compound & symmetry & system & method & remark & theoretical band-gap energy [eV] & experiment \\
\hline
Cd3Ti9CN2 & P-3m1 & - & HSEsol & - & 0.00 & - \\
scheelite-type LuVO4 & I41/a & - & TASK & - & 3.26 & LuVO4 (I41/amd): band gap = 3.8 eV (single crystal) \\
tungsten sulfide tetrabromide & P-1 & under 1 GPa & HSE06+D3 & - & 2.16 & - \\
LiAgBa2Te2F2 & P-4m2 & - & hybrid DFT (HSE06) & - & 2.91 & - \\
Zn2Pt3Ti & P4/mmm & - & WC & - & 0.00 & - \\
Cu3AsS2Se2 & Fmm2 & - & DFT (LDA) & - & 0.00 & - \\
Fe2Co3MnNi2 & Cmmm & - & hybrid DFT (HSE06) & not the ground state & 0.00 & - \\
Au4Li & Immm & - & r2SCAN+rVV10 & - & 0.00 & - \\
copper selenophosphate & Pmn21 & under biaxial strain of -3% in the (001) plane, other dimensions fixed & PBEsol+D3(BJ) & - & 0.43 & unstrained Cu3PSe4 (Pmn21): band gap = 1.35 eV (optical band gap) \\
PbTa2O6 & P-31m & - & DFT-PBEsol & - & 2.56 & - \\
PbCsGeO3F & P-6m2 & - & GW (G0W0@r2SCAN) & - & 4.78 & - \\
Sn2HgMgSb4 & I-4 & - & HISS & - & 0.51 & - \\
silicon(IV) selenide & P21/c & uniaxial [010] strain of -2% & hybrid DFT (HSE06) & - & 3.20 & unstrained SiSe2 (phase not stated): band gap = 2.4 eV \\
CdMnZr2 & P4/mmm & under 7.5 GPa & hybrid DFT (HSE06) & - & 0.00 & - \\
Sn2CaS3 & P-3m1 & - & DFT (LDA) & - & 0.41 & - \\
C12H14N4O6Hg & P-1 & - & rVV10 & - & 2.16 & - \\